Computed values

Within HSE06+D3, chrysene (C18H12) (at 1.5 GPa) is found to have a lattice constant a of 22.09 Å, a lattice constant b of 5.847 Å, a lattice constant c of 8.080 Å, a density of 1.464 g/cm³, a mean distance to the nearest neighbour of 1.146 Å and a shortest distance from C to its first shell of neighbours of 1.078 Å. In experiments on C18H12 (C2/c), b = 6.205 Å (synchrotron powder X-ray diffraction, on the paper's own axes). BiFeO3 [P4mm] was studied in LDA+U, where its largest spin moment on one atom equals 4.025 μB. In experiments on BiFeO3 (perovskite, R3c), the ordered moment is 3.7 μB (for Fe, neutron diffraction). A nanosheet of As5P (+1.5% biaxial strain in its plane) was studied in GGA-PBEsol (remark: doubtful: the k-points may have missed a band edge, or a crossing of bands), where its hole mass (harmonic mean over directions) equals 0.196 m_e. Within r²SCAN, alpha-Ti [P63/mmc] is found to have a lowest optical phonon at the zone centre (negative if imaginary) of 146.4 cm⁻¹. Within HSE, Cd5Hf4Zn2 [P2/m] (on the lattice of Hf4Zn2In5) is found to have a theoretical band gap of 0.00 eV. BrSe2 [C2/m] was studied in rev-vdW-DF2, where its bulk modulus equals 21 GPa. Within r²SCAN, Cu3FeTa4 [P4/mmm] (on the lattice of Zr4FeCu3) is found to have a bulk modulus of 94 GPa. Within PET-OMat-S (machine-learned potential), Zr4WC4 [I4/m] is found to have a lowest optical phonon at the zone centre (negative if imaginary) of 138.6 cm⁻¹. Ga2In2SSe3 [Pm] was studied in r2SCAN+rVV10, where its hole mass (harmonic mean over directions) equals 0.352 m_e. β-Si3N4 [P63/m] was studied in PBEsol+D3(BJ), where its theoretical band gap equals 4.17 eV. Experiment gives Si3N4 (amorphous) a band gap of 5.0 eV (approximate value). ZnIn2Se4 [P-42m] was studied in HSE, where its elastic Debye temperature equals 218.7 K. Within LDA, CrPPt5 [P4/mmm] (spins alternating (110) planes) is found to have a density of states within about 0.4 eV of the Fermi level of 0.779 states/eV per atom and a largest spin moment on one atom of 2.871 μB. Within B1WC, AcLi2NaP2 [P-3m1] is found to have a volume of 19.8 Å³/atom. Li7Zn [Fm-3m] was studied in RPA@r2SCAN (remark: doubtful: it includes the strain energy of another functional's geometry), where its energy of formation equals -0.02 eV/atom. Within r²SCAN, AuGeSm [Cmc2_1] is found to have a density of states within about 0.4 eV of the Fermi level of 1.012 states/eV per atom and a largest spin moment on one atom of 5.240 μB. O6Pb2TiZr [P4/mmm] was studied in rSCAN, where its theoretical band gap equals 1.97 eV. MnO4PRb [P2_1] was studied in r²SCAN, where its net moment equals 0.00 μB/atom. Zr4S2Se5Te [P3m1] was studied in r2SCAN+rVV10, where its density of states within about 0.4 eV of the Fermi level equals 0.203 states/eV per atom. Within HISS, C8H5ClN4 [P-1] (at 1.5 GPa) is found to have a theoretical smallest direct gap of 3.999 eV and a hole mass (harmonic mean over directions) of 1.310 m_e. InTe2 [P-3m1] was studied in HSE06+D3(BJ), where its theoretical band gap equals 0.00 eV. Within GGA-PBEsol, Al2Cu4NiTi [Pmmm] is found to have a bulk modulus of 150 GPa. Within HSE, RhSSb [Pmn2_1] (on the lattice of RhAsS) is found to have a theoretical band gap of 0.76 eV. Sc5Ge3 [P63/mcm] (+1.6% uniaxial strain along [1-100]) was studied in r2SCAN+rVV10, where its density of states within about 0.4 eV of the Fermi level equals 0.583 states/eV per atom, its energy relative to the unstrained cell equals 3.027 meV/atom and its uniaxial stress, positive in tension equals 3.030 GPa. Ag2CuAu3 [P3m1] was studied in vdW-DF, where its density of states within about 0.2 eV of the Fermi level equals 0.285 states/eV per atom.